Q: What does hybrid DFT (HSE06) give for RhFeBi2O8 [Cmmm]?
A: The largest spin moment on one atom is 4.222 μB.

Task: estimate the MS1 result for FeB [Pnma] (spins parallel).
Answer: largest spin moment on one atom 1.291 μB
Experimentally, FeB (Pnma) has an ordered moment of 1.1 μB (for Fe, 4 K, magnetisation).

Task: estimate the rMGGAC result for MoAlF6 [Fm-3m].
Answer: largest spin moment on one atom 2.631 μB

Task: estimate the rSCAN result for NaBaVF6 [P312] (+0.5% biaxial strain in the (0001) plane).
Answer: largest spin moment on one atom 1.821 μB

Q: What does TASK give for C14H24CoN2O15As4 [C2/c] (on the lattice of C14H24CoN2O15P4)?
A: The largest spin moment on one atom is 2.739 μB.

Q: What does DFT (r2SCAN) give for Ba3FeTa2O9 [P-3m1] (+3% biaxial strain in the (0001) plane, other dimensions held) (remark: doubtful: the cells may be in different spin or electronic states, so their differences needn't come from the stated change)?
A: The largest spin moment on one atom is 3.642 μB, the energy relative to the unstrained cell is 15.36 meV/atom and the mean in-plane stress, positive in tension is 8.210 GPa.

Task: estimate the DFT (PBEsol) result for Cu4CoSi2S7 [C2] (remark: not the ground state).
Answer: largest spin moment on one atom 1.948 μB

Q: What does PBEsol+SOC give for TlMnF3 [Pm-3m] (-2% uniaxial strain along [001])?
A: The largest spin moment on one atom is 4.471 μB and the largest orbital moment on one atom, in size is 0.001 μB.
In experiments on unstrained TlMnF3 (Pm-3m), the ordered moment is 4.9 μB (for Mn, neutron powder diffraction).

Q: What does HISS give for HoCsSe2 [R-3m]?
A: The largest spin moment on one atom is 4.006 μB.

Q: What does hybrid DFT (HSE06) give for CaCoS2O8 [C2/m] (+1% uniaxial strain along [100])?
A: The largest spin moment on one atom is 2.771 μB, the energy relative to the unstrained cell is 0.153 meV/atom and the uniaxial stress, positive in tension is 0.773 GPa.

Q: What does DFT (PBEsol) give for LiFeBr2I2 [C2] (+1.5% biaxial strain in the (001) plane)?
A: The largest spin moment on one atom is 3.572 μB, the energy relative to the unstrained cell is 0.665 meV/atom and the mean in-plane stress, positive in tension is 0.203 GPa.

Q: What does rVV10 give for V3Se2Te4 [P-6m2]?
A: The largest spin moment on one atom is 1.125 μB.

Q: What does HSE03 give for a sheet of CuCl2?
A: The largest spin moment on one atom is 0.619 μB.

Task: estimate the mTASK result for Sr2CrNbO6 [C2/m] (spins alternating (010) planes).
Answer: largest spin moment on one atom 2.953 μB

Task: estimate the DFT (PBEsol) result for Cs5CoSeO2 [P4/mmm].
Answer: largest spin moment on one atom 1.727 μB

Task: estimate the PBEsol+U result for calcite-type FeBO3.
Answer: largest spin moment on one atom 3.988 μB
In the lab, FeBO3 (R-3c) shows an ordered moment of 4.7 μB (for Fe, 77 K).